First-principles data

Crystal	Symmetry	System	Theory	Remark	Result	experimental value
YbOBr	P4/nmm	calculated at 300 K	r2SCAN+rVV10	-	median mean free path of heat carriers 11 nm; median heat-carrier speed 2.2 km s⁻¹; median phonon lifetime (heat-carrying modes) 6.0 ps	-
Zn4TeSe2S	I-42m	-	r²SCAN	-	c_v at 298 K 0.325 kJ/(kg K)	-
Sr2CaTe3	P-3m1	-	r2SCAN and r2SCAN+rVV10	-	highest polar LO phonon frequency 213 cm⁻¹	-
Zr2Zn3Ga3	Pmmm	-	r²SCAN	-	EPC constant λ 0.23; partial λ of the lowest three phonon branches relative to λ_tot 15 %; SC transition temperature (Tc) 0.00 K; anisotropic superconducting transition temperature 0.00 K; phonon-enhanced Sommerfeld coefficient 5.7 mJ/(K² mol of formula units); spin-summed density of states at the Fermi energy 0.25 per eV per atom	-
ScAsO3	C2/c	-	r²SCAN	without LO-TO splitting	highest Γ-point phonon frequency 756 cm⁻¹	-
δ-MoN	P63mc	-	r²SCAN	-	cell volume per atom 10.0 Å³/atom	volume 10.01 Å³/atom (diffraction)
MgZnO2	P3m1	conduction electrons	HSE06 with spin–orbit coupling	-	thermoelectric power at 600 K and a carrier density of 1e+18 cm⁻³ -429 uV/K; thermoelectric power at 600 K and a carrier density of 1e+19 cm⁻³ -236 uV/K; thermoelectric power at 600 K and a carrier density of 1e+20 cm⁻³ -83 uV/K	-
Cd2Sn2Sb3P	C2	-	r2SCAN with spin–orbit coupling	The undoped crystal's own electrons and holes change the coefficient by 10 μV/K or more up to 10¹⁸ per cm³ at 300 K, up to 10¹⁹ at 600 K and up to 10²⁰ at 900 K, and the second set's often at heavier doping and lower temperature too. Those values, of which some even have their sign reversed, hang on the gap, and on giving electrons and holes the same relaxation time. r2SCAN usually makes a gap too narrow. HSE06 gives these bands a gap of 0.26 eV	undoped electrical conductivity over relaxation time at 300 K 0.24 ×10¹⁸ per Ω m s; undoped electrical conductivity over relaxation time at 600 K 0.84 ×10¹⁸ per Ω m s; undoped electrical conductivity over relaxation time at 900 K 1.7 ×10¹⁸ per Ω m s	-
Ba4SnSb4	P42/nmc	calculated at 600 K	r2SCAN+rVV10	-	phononic part of the thermal conductivity 0.62 W m-1 K-1; lattice thermal conductivity κ_l in the absence of isotopic disorder 0.62 W m-1 K-1; κ_L at 100 nm grain size 0.51 W m-1 K-1; lattice thermal diffusivity (D_lat) 0.62 mm²/s; isochoric volumetric heat capacity 1.00 MJ/(m³ K); C_v-weighted anharmonic phonon linewidth as % of frequency 5.0	-
Li3Sc(BO3)2	P21/c	calculated at 300 K	r²SCAN	-	frequency at 50% cumulative lattice thermal conductivity for 100 nm grains 95 cm⁻¹; frequency at 90% cumulative lattice thermal conductivity for 100 nm grains 223 cm⁻¹	-
BaSnV2O8	P-3	-	r²SCAN	-	phonon contribution to the Helmholtz free energy (T = 50 K) 70 meV per atom; phonon contribution to the Helmholtz free energy (T = 100 K) 68 meV per atom; phonon contribution to the Helmholtz free energy (T = 200 K) 56 meV per atom; phonon contribution to the Helmholtz free energy (T = 298 K) 36 meV per atom; phonon contribution to the Helmholtz free energy (T = 600 K) -58 meV per atom; phonon contribution to the Helmholtz free energy (T = 1000 K) -238 meV per atom	-
MgFeGe2O6	C2/c	-	r2SCAN+U	-	largest phonon frequency in the Brillouin zone 889 cm⁻¹; ω_LO,max at Γ 878 cm⁻¹; DOS-weighted average phonon frequency ω_av 397 cm⁻¹; T_D derived from the average phonon frequency 762 K; largest gap in the vibrational density of states (VDOS) 72 cm⁻¹; E_ZPE 73.8 meV per atom	-
K6MgO4	P63mc	-	r²SCAN	-	static relative permittivity 8.6	-
WRh3	P63/mmc	calculated at 300 K	r²SCAN	-	median mean free path of heat carriers 22 nm; median heat-carrier speed 2.3 km s⁻¹; median phonon lifetime (heat-carrying modes) 12 ps	-
BiCu3Se4	Pmn21	at 300 K	r²SCAN	metallic, and in good metals electrons carry most of the heat; the lattice part leaves out scattering by electrons, so may be too high	phononic part of the thermal conductivity 1.3 W m-1 K-1; lattice thermal conductivity κ_l in the absence of isotopic disorder 1.3 W m-1 K-1; κ_L at 100 nm grain size 1.0 W m-1 K-1; lattice thermal diffusivity (D_lat) 0.74 mm²/s; isochoric volumetric heat capacity 1.71 MJ/(m³ K); C_v-weighted anharmonic phonon linewidth as % of frequency 3.2	-
ZrS2	P63mc	electrons	r2SCAN with spin–orbit coupling	The undoped crystal's own electrons and holes change the coefficient by 10 μV/K or more up to 10¹⁸ per cm³ at 900 K, and the second set's often at heavier doping and lower temperature too. Those values hang on the gap, and on giving electrons and holes the same relaxation time. r2SCAN usually makes a gap too narrow. HSE06 gives these bands a gap of 1.77 eV	(PF/τ)_max (300 K) 41 ×10¹⁰ W/(m K² s); (PF/τ)_max (600 K) 82 ×10¹⁰ W/(m K² s); (PF/τ)_max (900 K) 120 ×10¹⁰ W/(m K² s)	-
CsSbClF3	I-42m	p-type transport	r2SCAN with spin–orbit coupling	-	thermoelectric power at 600 K and a carrier density of 1e+18 cm⁻³ 679 uV/K; thermoelectric power at 600 K and a carrier density of 1e+19 cm⁻³ 481 uV/K; thermoelectric power at 600 K and a carrier density of 1e+20 cm⁻³ 281 uV/K; thermoelectric power at 600 K and a carrier density of 1e+21 cm⁻³ 73 uV/K	-
SrCu2Si2	I4/mmm	-	r²SCAN	-	a-axis resistivity at 300 K 12 μΩ cm; ρ (I ∥ c) at 300 K 7.8 μΩ cm	-
BaMn(PO4)F2	P21/c	-	r2SCAN+U	-	phonon contribution to the Helmholtz free energy (T = 50 K) 73 meV per atom; phonon contribution to the Helmholtz free energy (T = 100 K) 71 meV per atom; phonon contribution to the Helmholtz free energy (T = 200 K) 61 meV per atom; phonon contribution to the Helmholtz free energy (T = 298 K) 43 meV per atom; phonon contribution to the Helmholtz free energy (T = 600 K) -47 meV per atom; phonon contribution to the Helmholtz free energy (T = 1000 K) -220 meV per atom	-
LaYV2O8	I-4m2	-	r²SCAN	-	largest phonon frequency in the Brillouin zone 954 cm⁻¹; ω_LO,max at Γ 953 cm⁻¹; DOS-weighted average phonon frequency ω_av 377 cm⁻¹; T_D derived from the average phonon frequency 723 K; largest gap in the vibrational density of states (VDOS) 258 cm⁻¹; E_ZPE 70.1 meV per atom	-
In2SiS3	P-1	-	r2SCAN+rVV10	-	root-mean-square displacement of In along one axis at 0 K 0.056 Å; root-mean-square displacement of Si along one axis at 0 K 0.053 Å; root-mean-square displacement of S along one axis at 0 K 0.061 Å	-
Li2PtO3	C2/m	at 300 K	r²SCAN	-	a-axis lattice thermal conductivity of a single 100 nm grain 3.9 W m-1 K-1; lattice thermal conductivity along the b axis within a single 100 nm grain 3.7 W m-1 K-1; intragrain lattice thermal conductivity along c for a grain size of 100 nm 2.2 W m-1 K-1	-
orthorhombic BeSiN2	Pna21	-	r²SCAN	signs depend on the cell's orientation	ionic contribution to the Pockels coefficient r33 1.08 pm/V; ionic contribution to the Pockels coefficient r13 -0.57 pm/V; ionic contribution to the Pockels coefficient r23 -0.54 pm/V; ionic contribution to the Pockels coefficient r51 -0.37 pm/V; ionic contribution to the Pockels coefficient r42 -0.35 pm/V	-
monoclinic wolframite-type CuWO4	-	calculated at 300 K	r²SCAN	-	phononic part of the thermal conductivity for heat flow along the crystallographic a axis 7.0 W m-1 K-1; lattice thermal conductivity along the b axis 6.8 W m-1 K-1; lattice thermal conductivity along the c axis 7.5 W m-1 K-1	-